Computed values

formula; symmetry; case; experimental value; functional; remark; result
PtCu6Pb; P-6m2; -; -; r²SCAN-L; doubtful: the k-mesh, or the interpolation on it, may be too coarse; DOS near E_F (about ±0.2 eV) 0.250 states/eV per atom
GdCuO3; R-3c; -; -; DFT-r2SCAN; -; "DOS near E_F (about ±0.2 eV) 0.232 states/eV per atom; spin polarization around the Fermi energy -2.31 %; maximum spin magnetic moment on a single atom 6.758 μB"
HfVO4; I-4m2; cell parameters taken from HfSnO4; -; DFT (LDA); -; "DOS near E_F (about ±0.2 eV) 0.665 states/eV per atom; spin polarization around the Fermi energy 97.51 %; maximum spin magnetic moment on a single atom 1.020 μB"
YMnNiP2; I-4m2; -; -; DFT-HSE06; -; DOS near E_F (about ±0.2 eV) 0.239 states/eV per atom
RuNiCu; Imm2; uniaxial [010] strain of +2.4%; -; TPSS; -; "DOS near E_F (about ±0.2 eV) 1.523 states/eV per atom; mean magnitude of the group velocity on the Fermi surface 2.053 10⁵ m/s"
Pd3Ge; Fm-3m; -; -; MS2; -; "DOS near E_F (about ±0.2 eV) 0.453 states/eV per atom; mean magnitude of the group velocity on the Fermi surface 7.607 10⁵ m/s"
Hf2FeCo6; C2/m; -; -; DFT-PBEsol; -; "DOS near E_F (about ±0.2 eV) 1.349 states/eV per atom; spin polarization around the Fermi energy -50.95 %; maximum spin magnetic moment on a single atom 1.888 μB"
RbAuF4 (rubidium tetrafluoroaurate); P4/mmm; under 10 GPa; -; MS0; -; DOS near E_F (about ±0.2 eV) 0.137 states/eV per atom
Rh2NiCu2Al5; Cm; -; -; r²SCAN+rVV10; -; DOS near E_F (about ±0.2 eV) 0.370 states/eV per atom
V3GaC; Cmcm; under 3 GPa; -; rSCAN; -; DOS near E_F (about ±0.2 eV) 0.565 states/eV per atom
AgCu2; Cmcm; +4.5% shear strain between [100] and [010]; -; DFT (LDA); -; DOS near E_F (about ±0.2 eV) 0.302 states/eV per atom
B2 PdAl; Pm-3m; +1.6% biaxial strain in the (001) plane; -; DFT-PBEsol; -; "DOS near E_F (about ±0.2 eV) 0.320 states/eV per atom; mean magnitude of the group velocity on the Fermi surface 10.35 10⁵ m/s"
NiAs-type TiTe; P63/mmc; -; -; DFT-PBEsol; -; "DOS near E_F (about ±0.2 eV) 0.640 states/eV per atom; mean magnitude of the group velocity on the Fermi surface 2.130 10⁵ m/s"
La3Rh2CdGa2; Amm2; -; -; DFT (LDA); -; "DOS near E_F (about ±0.2 eV) 0.785 states/eV per atom; polycrystalline shear modulus in the Voigt-Reuss-Hill approximation 19.64 GPa; Hill-averaged Young's modulus 54.40 GPa; Hill-averaged Poisson ratio 0.385; longitudinal sound speed in the polycrystalline material 3.592 km/s; transverse elastic wave velocity in the polycrystal 1.555 km/s"
CeNi; Pm-3m; -; -; DFT (LDA); -; "DOS near E_F (about ±0.2 eV) 2.568 states/eV per atom; mean magnitude of the group velocity on the Fermi surface 1.955 10⁵ m/s"
Mn2IrCo2PtAl2; P-4m2; -; -; DFT (LDA); -; "DOS near E_F (about ±0.2 eV) 0.370 states/eV per atom; spin polarization around the Fermi energy 86.01 %; maximum spin magnetic moment on a single atom 3.224 μB"
Fe3Si2; R-3m; -0.75% biaxial strain in the (0001) plane; -; DFT-PBEsol; -; "DOS near E_F (about ±0.2 eV) 0.721 states/eV per atom; spin polarization around the Fermi energy -51.30 %; maximum spin magnetic moment on a single atom 1.572 μB; mean in-plane stress (negative in compression) -3.824 GPa"
YbPtAs; P-62m; under 6 GPa; -; DFT-PBEsol; doubtful: two programs disagree under PBEsol; DOS near E_F (about ±0.2 eV) 0.331 states/eV per atom
LuMn2Ge2; I4/mmm; -; ordered moment 2.32 μB (polycrystal, for Mn, 2 K, neutron powder diffraction); DFT-PBEsol; -; "DOS near E_F (about ±0.2 eV) 0.545 states/eV per atom; spin polarization around the Fermi energy -21.30 %; maximum spin magnetic moment on a single atom 1.995 μB"
Zr3Rh2PdAlIn2; Amm2; ε_biax = -1% in the (001) plane; -; rev-vdW-DF2; -; DOS near E_F (about ±0.2 eV) 0.518 states/eV per atom
Rh3Li2; R-3m; -; -; optPBE-vdW; -; DOS near E_F (about ±0.2 eV) 0.991 states/eV per atom
NiCu2Al3; P4/mmm; -; -; LAK; -; DOS near E_F (about ±0.2 eV) 0.188 states/eV per atom
MoCu5; Cmmm; cell parameters taken from MoIr5; -; DFT-r2SCAN; -; DOS near E_F (about ±0.2 eV) 1.015 states/eV per atom
Rb2Au2HfTe4; C2/m; -; -; DFT-r2SCAN; -; DOS near E_F (about ±0.2 eV) 0.094 states/eV per atom